DFT results

Formula, Symmetry, System, Theory, Remark, Result, measured
Pb2ZrTiO6 (lead zirconium titanium oxide), "P4mm, #99", "-3% (100) biaxial strain, out-of-plane dimension fixed", PET-MAD-S 1.6+D3(BJ) (machine-learned potential), -, ΔE vs. the undeformed cell 22.82 meV atom⁻¹; direction-averaged in-plane stress σip (positive for tension) -9.935 GPa, -
intermetallic ZrW2Mo, "P2/m, #10", -, PET-OMat-S (machine-learned potential), -, bulk modulus B0 212 GPa, -
YTaO4, Cmmm, at 7.5 GPa, GW (G₀W₀@PBE), -, computed smallest direct gap 4.292 eV, YTaO4 (C2/c) at ambient pressure: band gap 5.0 eV (transmittance)
K3As5O9, P31m, -, SevenNet-l3i5 (machine-learned potential), -, formation enthalpy -1.4 eV per atom, -
Sn3Si, P3m1, -, GFN1-xTB (tight binding), -, atomic volume 31 Å3/atom, -
NiAs-type CrSb, P63/mmc, -, PBE, -, total magnetic moment per atom 1.4 Bohr magnetons per atom, -
24R-SiC, "R3m, #160", +1.5% equibiaxial strain in (0001), PET-OMAD-S (machine-learned potential), -, atomic volume 11 Å3/atom, "unstrained SiC (24-layer polytype, R3m): volume 10.37 Å³/atom (diffraction)"
Sn4Ge4Se7Te, "Pm, #6", +3% axial strain in the [100] direction, rVV10, -, atomic volume 28 Å3/atom, -
Hg2ZnS3 (mercury zinc sulfide), "C2, #5", -, PBE, -, formation enthalpy -0.3 eV per atom, -
CaHfO3 (calcium hafnium oxide), "Pm-3m, #221", lattice parameters set to CaTiO3 values, r²SCAN, -, harmonic mean of the directional hole effective masses 0.531 m_e, -
orthorhombic SiSe2, "Ibam, #72", -1.5% equibiaxial strain in (100), r2SCAN+D3(BJ), doubtful, unit cell dimension b 9.524 angstrom, "SiSe2 (Ibam): b = 9.669 Å (structure determination, on the paper's own axes)"
orthorhombic ZnSiN2, Pna21, -, PBE0@PBE, -, computed band gap Eg 5.6 eV, -
SrCdPF, "P4/nmm, #129", -, PET-MAD-S 1.6 (machine-learned potential), -, atomic volume 20 Å3/atom, -
Pb2TiSnO6, Pmm2, -, PBE, -, unit-cell parameter a 4.034 angstrom; unit cell dimension b 8.003 angstrom; c-axis length 4.277 angstrom; mass density 8.141 g/cm3; average nearest-neighbor distance 2.065 angstrom; d_min(O–first shell) 1.761 angstrom, -
K2PtCl4 (potassium platinum chloride), "P4/mmm, #123", -, HSE06, -, computed smallest direct gap 3.410 eV, -
Ag2CO3, "C2/c, #15", lattice parameters set to K2CO3 values, r2SCAN+D3(BJ), -, effective mass of electrons 0.59 m_e, -